DFT results

GeLi₂S₄Sr (space group I4̄2m, No. 121) ((001) in-plane biaxial strain of +1.6%) was studied in LDA (remark: without LO-TO splitting), where its highest optical phonon frequency at Γ equals 389 cm^-1.
Mn₂AlP₃ (manganese aluminum phosphide) (space group P6̄m2, No. 187) (9 GPa) was studied in PBEsol, where its a equals 3.530 Å, its unit-cell parameter c equals 6.995 Å, its ρ equals 5.053 g/cm^3 and its ⟨d_NN⟩ equals 2.268 Å.
In experiments on unstrained Sb2Se3 (orthorhombic, Pnma), the smallest direct gap is 1.17 eV (298 K). antimony selenide (space group Pnma, No. 62) (-4.5% uniaxial deformation along [001], cell otherwise fixed) was studied in r2SCAN+rVV10, where its calculated smallest direct gap equals 0.882 eV.
Pt₂Si₃ (platinum silicide) (space group P6₃/mmc, No. 194) ((0001) in-plane biaxial strain of +1.6%) was studied in PBEsol, where its electronic DOS in a window of about ±0.2 eV centered on the Fermi energy equals 0.316 states/eV per atom.
Al2InGaO6 (space group R3) (-2% biaxial strain in the (0001) plane) was studied in PBE (remark: doubtful), where its directionally averaged hole effective mass (harmonic mean) equals 3.663 m_e.
Within HSEsol, a two-dimensional crystal of chromium triiodide is found to have an electron affinity (EA) of 4.5 eV.
Experiment gives Rb2SnI6 (Fm-3m) a volume of 43.36 Å³/atom (diffraction). Within PBE, rubidium hexaiodostannate (space group Fm3̄m, No. 225) is found to have an atomic volume of 47 Å³/atom.
Within MACE-MPA-0 (machine-learned potential), InSn intermetallic (space group P6₃/mmc, No. 194) (+1% biaxial strain in (112̄0), no Poisson relaxation) is found to have a lowest ω_opt(Γ) (< 0 if imaginary) of 55.46 cm^-1.
Within GFN1-xTB (tight binding), WSi3C4 (space group P3m1) (+2.25% biaxial strain in the (0001) plane) is found to have an electronic DOS in a window of about ±0.4 eV centered on the Fermi energy of 0.207 states/eV per atom.
Within LDA, BaSrNb₂O₆ (barium strontium niobium oxide) (space group Fm3̄m, No. 225) (+1.5% biaxial strain in (001), no Poisson relaxation) is found to have a ⟨d_NN⟩ of 2.190 Å, a minimum first-shell coordination distance d_min of Nb of 2.007 Å and a distance from niobium to the furthest atom in its first coordination sphere of 2.037 Å.
Ge₂HfO₈Zr (space group Pmm2, No. 25) was studied in HSE06@PBE, where its calculated VBM–CBM gap equals 2.4 eV.
Within PBEsol, As₃Ga₄N (space group P3m1, No. 156) is found to have a ρ of 5.440 g/cm^3, a ⟨d_NN⟩ of 2.260 Å, an a of 3.813 Å, a unit-cell parameter c of 12.55 Å and a mean distance d_avg of the 4 nearest atoms from the N site of 2.174 Å.
Be₂CLi₂Te (space group P4mm, No. 99) was studied in LDA, where its electronic DOS in a window of about ±0.2 eV centered on the Fermi energy equals 0.166 states/eV per atom.
ilmenite-type manganese metastannate (space group R3̄, No. 148) was studied in PBEsol+U, where its magnetic moment per atom equals 0.0 Bohr magnetons per atom.
rock-salt ZnTe (space group Fm-3m) was studied in r2SCAN+rVV10, where its electronic DOS in a window of about ±0.2 eV centered on the Fermi energy equals 0.421 states/eV per atom and its mean Fermi velocity ⟨v_F⟩ equals 6.461 10⁵ m/s.
Within PET-MAD-S 1.6+D3(BJ) (machine-learned potential), sodium bismuth fluoride (space group R3̄m, No. 166) is found to have an enthalpy of formation of -2.7 eV per atom.
Zn₃GaN (zinc gallium nitride) (space group Pm3̄m, No. 221) was studied in PBEsol, where its atomic volume equals 14 Å³/atom.
Within r2SCAN, CNTiV (space group Cm, No. 8) is found to have a calculated VBM–CBM gap of 0.0 eV.
Measurements on SbNbO4 (Pna21) find a band gap of 3.12 eV (powder). SbNbO4 (space group Cmmm) was studied in HSEsol, where its calculated VBM–CBM gap equals 0.9 eV.
Ru5Rh (space group Pmm2) (+1% biaxial strain in the (001) plane) was studied in PBE, where its electronic DOS in a window of about ±0.4 eV centered on the Fermi energy equals 0.949 states/eV per atom, its strain energy equals 5.473 meV per atom and its mean in-plane stress (negative in compression) equals 6.159 GPa.
TiSiC2 (space group R3m) (-2% uniaxial strain along [0001]) was studied in PBE, where its strain energy equals 4.833 meV per atom and its uniaxial stress σ (positive in tension) equals -6.420 GPa.
Within PBE, RuS₄Si (space group Cmmm, No. 65) is found to have an electronic DOS in a window of about ±0.2 eV centered on the Fermi energy of 0.437 states/eV per atom.
Within HSE06@PBE, Bi₆SeTe₅ (space group P3m1, No. 156) (-1% [11̄00] uniaxial strain) (remark: doubtful: the k-points may have missed a band edge, or a crossing of bands) is found to have a calculated VBM–CBM gap of 0.2 eV.
Within PBE, Li₆Pb₅Al intermetallic (space group P3m1, No. 156) (at the lattice parameters of Li₆In₅Al) is found to have a ⟨d_NN⟩ of 2.849 Å and a mean first-shell distance at the Pb site of 3.095 Å.
nickel monoaluminide (space group P2₁3, No. 198) (at the lattice parameters of PtAl) was studied in PW91, where its electronic DOS in a window of about ±0.2 eV centered on the Fermi energy equals 0.388 states/eV per atom.
MoSTaTe₃ (space group P3m1, No. 156) was studied in rVV10, where its electronic DOS in a window of about ±0.2 eV centered on the Fermi energy equals 0.681 states/eV per atom.
Experiment gives unstrained HfO2 (monoclinic, P21/c) a band gap of 5.8 eV. ferroelectric orthorhombic hafnium oxide (-0.8% [010] uniaxial strain) was studied in rev-vdW-DF2, where its calculated VBM–CBM gap equals 4.4 eV.
Within r2SCAN, Na₄CuPdF₈ (sodium copper palladium fluoride) (space group P1̄, No. 2) ((001) in-plane biaxial strain of +2.4%) is found to have an a of 3.368 Å, a length of lattice vector b of 5.880 Å, a unit-cell parameter c of 9.087 Å, a ρ of 3.832 g/cm^3, a ⟨d_NN⟩ of 2.045 Å and a minimum first-shell coordination distance d_min of F of 1.888 Å.
Within LDA, PrFe₂GaP (praseodymium iron gallium phosphide) (space group I4mm, No. 107) (remark: doubtful) is found to have an electronic DOS in a window of about ±0.2 eV centered on the Fermi energy of 0.697 states/eV per atom.
A two-dimensional crystal of zirconium disulfide was studied in GFN1-xTB (tight binding) (remark: without LO-TO splitting), where its highest optical phonon frequency at Γ equals 283 cm^-1.
Within PBEsol, CoCuAl₃ intermetallic (space group P3m1, No. 156) ((112̄0) in-plane biaxial strain of -1%) is found to have an electronic DOS in a window of about ±0.2 eV centered on the Fermi energy of 0.274 states/eV per atom, a strain energy of 2.605 meV per atom and a mean in-plane stress (negative in compression) of -3.038 GPa.
Within PBE, Pd₂HgAg intermetallic (space group C2/m, No. 12) is found to have an atomic volume of 17 Å³/atom.